Task: estimate the GGA-PBEsol result for Sn2PbZrO6 [Fm-3m].
Answer: calculated density 7.243 g/cc, average nearest-neighbor distance ⟨d_NN⟩ 2.238 angstrom, a 8.337 angstrom and mean distance d_avg of the 12 nearest atoms from the Sn site 2.948 angstrom

Task: estimate the GGA-PBEsol result for InCu2 [P6/mmm, #191].
Answer: calculated density 9.145 g/cc, average nearest-neighbor distance ⟨d_NN⟩ 2.571 angstrom, a 4.269 angstrom, length of lattice vector c 2.783 angstrom and mean distance d_avg of the 12 nearest atoms from the In site 2.823 angstrom

Task: estimate the GGA-PBE result for Ag2CuSn [Fm-3m, #225].
Answer: calculated density 9.123 g/cc, average nearest-neighbor distance ⟨d_NN⟩ 2.865 angstrom, a 6.617 angstrom and mean distance d_avg of the 8 nearest atoms from the Ag site 2.865 angstrom

Task: estimate the r²SCAN result for rock salt BaTe [Fm-3m, #225].
Answer: calculated density 4.963 g/cc, average nearest-neighbor distance ⟨d_NN⟩ 3.539 angstrom, a 7.078 angstrom and mean distance d_avg of the 6 nearest atoms from the Te site 3.539 angstrom
As measured, BaTe (Fm-3m) has a density of 5.13 g/cm³ (298 K) and a = 6.99 Å (powder, X-ray diffraction).

Task: estimate the GGA-PBE result for LaLuAl2O6 [Imm2, #44].
Answer: calculated density 7.243 g/cc, average nearest-neighbor distance ⟨d_NN⟩ 1.986 angstrom, a 5.332 angstrom, b lattice parameter 7.513 angstrom, length of lattice vector c 5.310 angstrom and mean distance d_avg of the 5 nearest atoms from the Lu site 2.263 angstrom

Q: What does GGA-PBE give for W6ZnSiTe6 [P-6]?
A: The calculated density is 9.711 g/cc, the average nearest-neighbor distance ⟨d_NN⟩ is 2.839 angstrom, the a is 9.180 angstrom, the length of lattice vector c is 4.597 angstrom and the mean distance d_avg of the 6 nearest atoms from the Te site is 3.029 angstrom.

Task: estimate the GGA-PBEsol result for Mg3CuO4 [C2/m, #12].
Answer: calculated density 4.453 g/cc, average nearest-neighbor distance ⟨d_NN⟩ 2.052 angstrom, a 9.914 angstrom, b lattice parameter 3.004 angstrom, length of lattice vector c 5.119 angstrom and lattice angle β of the conventional cell 101.3 deg

Task: estimate the PBE+D3(BJ) result for ordered GaSe0.75S0.25 [P3m1, #156] (remark: doubtful).
Answer: calculated density 4.814 g/cc and length of lattice vector c 15.71 angstrom

Q: What does GGA-PBE give for BaHfGe [P4/nmm, #129]?
A: The calculated density is 6.256 g/cc, the average nearest-neighbor distance ⟨d_NN⟩ is 3.015 angstrom, the a is 4.456 angstrom, the length of lattice vector c is 10.39 angstrom and the mean distance d_avg of the 4 nearest atoms from the Hf site is 2.776 angstrom.

Q: What does GGA-PBEsol give for ordered Hf0.5Zr0.5N [Fdd2, #43]?
A: The calculated density is 10.67 g/cc, the average nearest-neighbor distance ⟨d_NN⟩ is 2.250 angstrom, the a is 10.82 angstrom, the b lattice parameter is 10.89 angstrom and the length of lattice vector c is 6.289 angstrom.

Q: What does GGA-PBEsol give for AgScS2 [R3m, #160]?
A: The calculated density is 4.496 g/cc, the average nearest-neighbor distance ⟨d_NN⟩ is 2.480 angstrom, the a is 3.701 angstrom, the length of lattice vector c is 20.27 angstrom and the mean distance d_avg of the 6 nearest atoms from the Sc site is 2.571 angstrom.

Q: What does r2SCAN+D3(BJ) give for ordered GaTe0.25Se0.375S0.375 [Cm, #8]?
A: The calculated density is 4.774 g/cc, the average nearest-neighbor distance ⟨d_NN⟩ is 2.428 angstrom, the a is 16.28 angstrom, the b lattice parameter is 3.780 angstrom, the length of lattice vector c is 13.03 angstrom and the lattice angle β of the conventional cell is 96.24 deg.